Ti2IrAl3 in R-3m; HSE06; energy of formation -0.70 eV/atom
SnCu$_2$BeSe$_4$ in I$\bar{4}$2m, on the lattice of BeCu2SnS4; PBEsol (remark: without LO-TO splitting); top optical phonon 683 cm-1
IrW3O8 in Immm; TPSS (remark: doubtful: it includes the strain energy of another functional's geometry); energy of formation -1.53 eV/atom
Ba$_4$P$_2$O in Cmce; r²SCAN+D3(BJ)-ATM; energy of formation -1.72 eV/atom
wurtzite GaN; r²SCAN-L; volume 11.5 Å³/atom; vs measured: volume 11.52 Å³/atom (diffraction)
Fe$_2$MgSiP in I4mm; r2SCAN; energy of formation -0.27 eV/atom
ScSbSe in I4/mmm, on the lattice of ScAsSe; LDA (remark: doubtful: the k-mesh, or the interpolation on it, may be too coarse); density of states within about 0.2 eV of the Fermi level 0.091 states/eV per atom
AuLa$_3$S$_6$ in P$\bar{1}$, -1.2% biaxial strain in the (001) plane; r2SCAN; energy relative to the unstrained cell 2.401 meV/atom; mean in-plane stress, positive in tension -1.242 GPa
In$_3$Na$_2$Cl$_5$ in C2/m; r2SCAN; hole mass (harmonic mean over directions) 0.775 m_e; highest zone-centre vibration of the computed cell 208.2 cm⁻¹
Li$_2$SiF$_6$ in P$\bar{3}$1m; PBEsol; elastic constant C33 163.8 GPa; elastic constant C44 38.02 GPa; Poisson's ratio (Hill average) 0.233; longitudinal speed of sound in a polycrystal 6.237 km/s; transverse speed of sound in a polycrystal 3.679 km/s; elastic Debye temperature 579.8 K
Zn$_5$BeS$_3$Te$_3$ in P3m1; PET-OMAD-S (machine-learned potential); shear modulus (Hill average) 26.45 GPa; Young's modulus (Hill average) 69.17 GPa; elastic constant C11 101.0 GPa; elastic constant C12 41.95 GPa; elastic constant C13 31.59 GPa; elastic constant C33 127.8 GPa
Pb$_2$MgSSe$_2$ in Cmc2$_1$; PBEsol (remark: doubtful); static permittivity 53.4
Pd$_4$Y$_3$LaO$_{10}$ in Pm; PBEsol; mean electron mass 1.32 m_e
ZrHf$_2$N in Cmmm, +2.4% uniaxial strain along [010], other dimensions held; PBEsol (remark: without LO-TO splitting); top optical phonon 621 cm-1
Sc$_3$Ga$_5$N$_8$ in P3m1, on the lattice of Ga5Al3N8; DD-RSH-CAM; calculated smallest direct gap 4.698 eV
Nb$_3$VC$_2$N$_2$ in P3m1; SevenNet-0 (machine-learned potential); bulk modulus 281 GPa
CuYSe$_2$ in R$\bar{3}$m; DSH; calculated band gap 3.34 eV
AlAs in P42/mnm; PET-OMAD-S (machine-learned potential); shear modulus (Hill average) 16.87 GPa; Young's modulus (Hill average) 46.38 GPa; energy relative to the zinc blende structure 66.81 meV/atom; Poisson's ratio (Hill average) 0.375; Vickers hardness (empirical estimate) 2.547 GPa; vs measured: AlAs (F-43m): shear modulus 44 GPa, Young's modulus 116 GPa, Poisson's ratio 0.27; AlAs (zincblende, F-43m): Vickers hardness 5 GPa
A15 SnNb$_3$ in Pm$\bar{3}$n, +0.8% uniaxial strain along [001]; WC; calculated band gap 0.00 eV; vs measured: unstrained SnNb3 (A15, Pm-3n): band gap 0 eV (a metal, no gap)
Sr$_3$BaO$_4$ in Cmmm; MACE-MPA-0 (machine-learned potential); volume 18.6 Å³/atom
ZrVS4 in Cm; LDA; energy of formation -1.41 eV/atom
K$_4$HClBr$_2$ in P2/m; PBEsol; volume 31.1 Å³/atom
Cu$_2$NaAgSe$_2$ in P$\bar{3}$m1; WC; calculated band gap 0.00 eV
MoWSi in Pmmn; PET-MAD-S 1.6 (machine-learned potential); shear modulus (Hill average) 134.8 GPa; Young's modulus (Hill average) 338.1 GPa; Poisson's ratio (Hill average) 0.255; longitudinal speed of sound in a polycrystal 5.956 km/s; transverse speed of sound in a polycrystal 3.418 km/s; elastic Debye temperature 460.6 K